- Li₆O₂ClBr [P4/mmm, #123], +3.6% [001] uniaxial strain: HSE06@PBE calculated lowest direct bandgap 6.036 eV
- SnSi₂ [Imm2, #44]: DFT-PBE calculated lowest direct bandgap 0.662 eV
- GeSe [P63mc]: HSE03 calculated lowest direct bandgap 1.542 eV; vs expt.: GeSe (Pnma): smallest direct gap 1.15 eV (single crystal, room-temperature absorption)
- SnGeO₄ [P2/c, #13]: HSE06@PBE calculated lowest direct bandgap 2.877 eV
- Sn [Fd-3m], at 8 GPa: WC (remark: doubtful: the gap is so narrow that the bands may be crossed or inverted) calculated lowest direct bandgap 0.051 eV; vs expt.: Sn (α, Fd-3m) at ambient pressure: band gap 0.0 eV (300 K)
- tetragonal perovskite lead(II) titanate, -3% [100] uniaxial strain: GW (G0W0 from PBEsol) calculated lowest direct bandgap 4.274 eV
- InGaO3 [R-3]: GW (G0W0 from PBE) calculated lowest direct bandgap 3.362 eV; vs expt.: InGaO3 (β-Ga2O3 type, C2/m): band gap 3.3 eV (approximate)
- HgZn3S4 [P3m1]: PBE0@PBE calculated lowest direct bandgap 2.586 eV
- Hf₂ZnMgO₆ [R3, #146]: HSE06@PBE calculated lowest direct bandgap 6.656 eV
- Ge₅Si₉ [R3m, #160], -0.75% [0001] uniaxial strain: revTPSS calculated lowest direct bandgap 0.877 eV
- Si₃SnC₂ [P321, #150]: DFT-HSE06 calculated lowest direct bandgap 2.034 eV
- K2NiF4-type distrontium stannate [I4/mmm, #139]: DFT-PBE calculated lowest direct bandgap 3.306 eV; vs expt.: Sr2SnO4 (Cmce): optical gap 4.6 eV (roughly, at an unstated temperature, by optical absorption)
- AlGa₂N₃ [P3m1, #156], external pressure of 12 GPa: DFT-PBEsol calculated lowest direct bandgap 2.691 eV; vs expt.: AlGa2N3 (alloy, P63mc): band gap 4.09 eV (film, photoluminescence peak)
- LaTaO4 [P-4m2], at 4 GPa: DFT-PBE calculated lowest direct bandgap 2.694 eV
- AlGaInScO₆ [R3, #146], (0001) in-plane biaxial strain of -3%: rev-vdW-DF2 calculated lowest direct bandgap 3.282 eV
- AuPSn₂O₆ [Pmm2, #25]: GLLB-SC calculated lowest direct bandgap 1.545 eV